PbMgSSe [C2/m, No. 12] by HISS → calculated Eg 1.72 eV
GaAl2P3 [Imm2], -2% uniaxial strain along [100] by HSE06 → calculated Eg 2.12 eV
NiWO4 [P-1] by BEEF-vdW (remark: not the ground state) → calculated Eg 0.78 eV; vs experiment: NiWO4 (monoclinic wolframite, P2/c): band gap = 3.0 eV (powder, 300 K, optical absorption)
copper germanium sulfide (Cu2GeS3) [Imm2, No. 44] by HSE06 (remark: doubtful) → calculated Eg 0.75 eV; vs experiment: Cu2GeS3 (Cc): band gap = 1.59 eV (exciton photoluminescence)
ordered CdSe0.75Te0.25 [Pmm2, No. 25] by PBE0-1/3 → calculated Eg 2.46 eV
NaCsSeF6 [P312, No. 149], +2% isotropic strain within the (0001) plane by HSE06 → calculated Eg 5.74 eV
AgNi2AlO4 [I-42m] by PBEsol+SOC → calculated Eg 0.00 eV
TiHf3N4Br4 [Pm, No. 6] by PBEsol+DMFT → calculated Eg 1.95 eV